Simulation summary

crystal; space group; case; functional; remark; volume per atom [Å^3/atom]; experiment
Al2NiRh; Fm-3m; -; SCAN; -; 12.4; -
Ba2MgO6W; P4/mmm; 67% unlike-species pairs, P4/mmm ordering; DFT-PBEsol; -; 13.4; Ba2MgO6W (Fm-3m): volume = 13.32 Å³/atom (diffraction)
Ge3SSe2; Amm2; under biaxial strain of +1.6% in the (001) plane; rev-vdW-DF2; -; 23.7; -
GaMn6Sn5Zr; P-6m2; -; SevenNet-l3i5 (machine-learned potential); -; 17.1; -
Co2S; Cmcm; at 2 GPa; r²SCAN+D3(BJ); -; 13.1; -
Au5GeZn4; P4/mmm; -; DFT-r2SCAN; -; 16.2; -
AsLaSbZn2; P4/nmm; -; PET-OMat-S (machine-learned potential); -; 23.4; -
Ba3CrO9Ta2; P-3m1; -1% [0001] uniaxial strain; DFT-PBEsol; -; 12.9; -
Co4EuP3; P4/mmm; -; DFT-HSE06; -; 13.6; -
C4H7I2NS2; Cc; -; SevenNet-l3i5 (machine-learned potential); -; 19.0; volume = 15.58 Å³/atom (293 K, diffraction)
AlCo7; Fm-3m; under biaxial strain of -0.8% in the (001) plane; DFT-PBEsol; -; 10.7; -
STe2Zn3; I2_12_12_1; -; DFT-r2SCAN; -; 23.1; -
Fe3MnSe4; P-42m; -; DFT-PBEsol; -; 18.8; -
As6GaIn7P2; Pmm2; under biaxial strain of +2% in the (001) plane; GAM; -; 29.6; -
FNZn2; I4_1/amd; -; DFT-r2SCAN; doubtful; 11.1; -
CuTa4Ti5; P4/mmm; -; DFT-PBEsol; -; 16.3; -
AlHf2Nb; Cmcm; -; PET-OMat-S (machine-learned potential); -; 19.5; -
In3Ga3PSb5; Pmm2; -; PET-OMAD-S (machine-learned potential); -; 23.7; -
Al2Ga5P3Sb4; R3m; under biaxial strain of +1% in the (0001) plane; DFT-r2SCAN; -; 25.5; -
CoHf6S2; P-62m; -; DFT-r2SCAN; -; 17.6; -
CdGa4Sb4S; R3m; -; DFT-PBEsol; -; 27.8; -
AlB2; P6/mmm; -2% [1-100] uniaxial strain; DFT-HSE06; -; 8.3; -
MoNb2S8Ta; P-6m2; +4.5% [1-100] uniaxial strain; rev-vdW-DF2; -; 19.5; -
PdSc2Zr; P4/mmm; under biaxial strain of -1% in the (001) plane; DFT-r2SCAN; -; 20.7; -